1. Heusler GaMnCo2: HISS calculated band gap 0.00 eV; vs measured: band gap 0 eV (a metal, no gap)
2. Ga2Al3NPAs3 (space group Cm): LDA hole effective mass (harmonic mean over directions) 0.387 m_0, mixing enthalpy with respect to Cm Ga5NPAs3 and Cm Al5NPAs3 44.70 meV/atom
3. ScYSe2 (space group R-3m): PET-MAD-S 1.6 (machine-learned potential) heat of formation -1.92 eV/atom
4. La4S2TeSeH4 (space group C2/m), +1.5% equibiaxial strain in (010), other strain components zero: MGGAC calculated band gap 2.61 eV